crystal, symmetry, case, method, remark, result, lab value
rhombohedral bismuth ferrite, -, +0.8% uniaxial strain along [0001], PET-OMat-S (machine-learned potential), not the ground state, cell volume per atom 13.0 Å^3/atom, "unstrained BiFeO3 (R3c): volume 12.47 Å³/atom (295 K, diffraction)"
TaFePt, P-62m, -, PBE, -, net spin moment 0.69 μ_B/atom, -